Computed values

Sr3Cr2W2O12 [P-4m2] / hybrid DFT (HSE06) / theoretical band gap: 2.92 eV
rock-salt CaS / evGW0 / theoretical band gap: 4.53 eV; vs experiment: band gap 4.43 eV (NaCl type, single crystal, 2 K, indirect, X conduction band to Γ valence band)
1T-HfS2 [P-3m1] / hybrid DFT (HSE06) / theoretical band gap: 1.71 eV; vs experiment: band gap 1.99 eV (1T, CdI2-type, 300 K, optical absorption)
PtGaAl [Pnma] / DFT (r2SCAN) / theoretical band gap: 0.00 eV
VBO4 [R-3] / DFT (r2SCAN) / theoretical band gap: 3.26 eV
CsBa(CO3)F [P-6m2] / r2SCAN+rVV10 / theoretical band gap: 4.64 eV
BeB2O4 [I-42d] / hybrid DFT (HSE06) / theoretical band gap: 9.58 eV
Lu2Ru3B10 [P2/m] / DFT (PBE) / theoretical band gap: 0.00 eV
Li11BiO8 [C2/m] / hybrid DFT (HSE06) / theoretical band gap: 3.34 eV
Zn2TeCl2 [P2_12_12_1] / hybrid DFT (HSE06) / theoretical band gap: 3.65 eV
Cs2HfF6 [P-3m1] / hybrid DFT (HSE06) / theoretical band gap: 9.37 eV
SrCa2ThS4 [P6_3/mmc] / hybrid DFT (HSE06) / theoretical band gap: 0.26 eV
Sr2Ta2O7 [Cmcm] / DFT (r2SCAN) / theoretical band gap: 3.48 eV; vs experiment: band gap 4.6 eV (powder)
NaBiZnO4 [Pc] / DFT (r2SCAN) / theoretical band gap: 0.65 eV
CsF3 [Pnnm] / B3LYP / theoretical band gap: 4.78 eV
LaB3O6 [C2/c] / hybrid DFT (HSE06) / theoretical band gap: 7.40 eV